Zr substituting for Ti in Ti2NbVO8 (Immm) (1 in 8) was studied in HSE06 (remark: doubtful), where its calculated largest energy gap near the Fermi level equals 2.142 eV.
Within DD-RSH-CAM, As substituting for Bi (site 1 of 2) in BiTaO4 (P-1) (1 in 4) is found to have a calculated largest energy gap near the Fermi level of 4.763 eV and a calculated energy separation between the highest filled and lowest empty states of 4.763 eV. As measured, undoped BiTaO4 (P-1) has a band gap of 2.77 eV (powder, UV-visible diffuse reflectance).
A neutral S-on-Te antisite (next to 1 Mg and 3 Zn) in MgZn3STe3 (Amm2) (32-atom cell) was studied in PBEsol, where its calculated largest energy gap near the Fermi level equals 0.405 eV and its calculated energy separation between the highest filled and lowest empty states equals 0.405 eV.
A neutral O vacancy (4-fold site) in Na4MoN2O2 (P-1) (36-atom cell) was studied in HSE06, where its calculated largest energy gap near the Fermi level equals 2.480 eV and its calculated energy separation between the highest filled and lowest empty states equals 2.480 eV.
Within HSE06, Ti incorporated on the In sublattice (next to 3 As and 1 Sb) in monoclinic InAl₂As₂Sb (Pm, no. 6) (substitution level 1/4) is found to have a calculated largest energy gap near the Fermi level of 1.216 eV, a calculated energy separation between the highest filled and lowest empty states of 1.216 eV, a net spin magnetic moment per cell of 1 Bohr magnetons and a maximum site-projected spin moment of 0.897 Bohr magnetons.
Br incorporated on the Se sublattice (site 2 of 3) in triclinic ZnIn₂SSe₃ (P1, no. 1) (substitution level 1/15) was studied in HSE06, where its calculated largest energy gap near the Fermi level equals 1.905 eV and its calculated energy separation between the highest filled and lowest empty states equals 0.000 eV.
Cd incorporated on the Ga sublattice (site 4 of 6) in a sheet of Ga₃SeS₂ (substitution level 1/18) was studied in HSE06, where its calculated largest energy gap near the Fermi level equals 1.683 eV, its calculated energy separation between the highest filled and lowest empty states equals 0.965 eV, its net spin magnetic moment per cell equals 1 Bohr magnetons and its maximum site-projected spin moment equals 0.127 Bohr magnetons.
orthorhombic Ta₂O₅ (Cmmm, no. 65) was studied in r2SCAN+D3(BJ)-ATM, where its calculated largest energy gap near the Fermi level equals 2.694 eV and its calculated energy separation between the highest filled and lowest empty states equals 2.694 eV. In experiments on Ta2O5 (phase not stated), the band gap is 3.9 eV.
Within HSE06, HgZn3SeTe3 (R3m) is found to have a calculated largest energy gap near the Fermi level of 0.474 eV and a calculated energy separation between the highest filled and lowest empty states of 0.474 eV.
PrC3O6H3 (R3m) was studied in r2SCAN, where its calculated largest energy gap near the Fermi level equals 1.343 eV and its calculated energy separation between the highest filled and lowest empty states equals 1.247 eV.
Within optB86b-vdW, tetragonal FrLiPo (P4/nmm, no. 129) is found to have a calculated largest energy gap near the Fermi level of 1.147 eV and a calculated energy separation between the highest filled and lowest empty states of 1.147 eV.
Within AM05, Hf2TiGeO8 (P2/m) is found to have a calculated largest energy gap near the Fermi level of 2.091 eV and a calculated energy separation between the highest filled and lowest empty states of 2.091 eV.